* NaCl-type PuBi: HSE06 atomic volume 34 Å3/atom
* monoclinic C7H8Cl2O4 (space group C2), under 2 GPa: MACE-MPA-0+D3(BJ) (machine-learned potential) atomic volume 11 Å3/atom [expt.: C7H8Cl2O4 (C2) at ambient pressure: volume 11.42 Å³/atom (100 K, diffraction)]
* Ir3Al (space group I4/mcm), at 10 GPa: SevenNet-l3i5 (machine-learned potential) atomic volume 14 Å3/atom
* monoclinic SrBi2O4 (space group C2/m), under 3 GPa: r²SCAN+D3(BJ) atomic volume 17 Å3/atom
* orthorhombic C14H8N2Se3 (space group Pca21), under 2 GPa: HSE06+D3 atomic volume 11 Å3/atom [expt.: C14H8N2Se3 (Pca21) at ambient pressure: volume 12.67 Å³/atom (296 K, diffraction)]
* WIrO4 (space group Cmmm), -1% biaxial strain in the (100) plane: PBEsol atomic volume 11 Å3/atom
* CoPt7 (space group Fm-3m), -2% biaxial strain in the (001) plane: PBEsol atomic volume 14 Å3/atom
* ilmenite-type NiTiO3, under 4 GPa: r²SCAN atomic volume 10 Å3/atom [expt.: NiTiO3 (R-3) at ambient pressure: volume 10.11 Å³/atom (diffraction)]